When Al$_{7}$InP$_{8}$ (space group P$\bar{3}$m1) is calculated with LDA, the density of states within about 0.4 eV of the Fermi level is 0.220 states/eV per atom.
We ran r²SCAN+D3(BJ) on CuSnSb (space group F$\bar{4}$3m) and found that its energy of formation is 0.1 eV/atom.
We ran HSE06 on Cu4ZnHgGe2S2Se6 (space group Cm) (+1.5% biaxial strain in the (001) plane) and found that its calculated band gap is 0.8 eV.
We ran HSE06 on MgSc2Zr (space group P4/mmm) and found that its density of states within about 0.2 eV of the Fermi level is 0.581 states/eV per atom and its mean Fermi velocity is 3.764 10⁵ m/s.
When Ca$_{2}$MgRhO$_{6}$ (space group R$\bar{3}$) is calculated with r²SCAN, the energy of formation is -2.2 eV/atom.
We ran PBEsol on Ga$_{6}$O (space group R$\bar{3}$m) and found that its volume is 20 Å³/atom.
We ran HSE06 on chalcopyrite CuBS$_{2}$ ((100) plane strained biaxially by -0.8%) and found that its calculated smallest direct gap is 2.711 eV, its energy relative to the unstrained cell is 1.133 meV/atom and its mean in-plane stress, positive in tension is -1.492 GPa. Experiment gives CuBS2 (I-42d) an optical gap of 3.61 eV (at an unstated temperature, by diffuse reflectance, on a powder).
We ran vdW-DF-C09 on CaFeSb$_{2}$O$_{6}$ (space group R3) and found that its net moment is 0.4 μB/atom.
When La$_{3}$LuTe$_{2}$SeS (space group Pm) is calculated with MACE-MPA-0 (machine-learned potential), the volume is 29 Å³/atom.
When Ca2SnO4 (space group Fddd) is calculated with AM05 (remark: doubtful: it includes the strain energy of another functional's geometry), the energy of formation is -2.3 eV/atom.
When Sn$_{3}$SeS$_{3}$Te$_{2}$ (space group P3m1) is calculated with rev-vdW-DF2, the energy of formation is -0.3 eV/atom.
When Ag₂BeGeO₄ (space group I4̄, no. 82) is calculated with PBEsol, the mean electron mass is 0.28 m_e.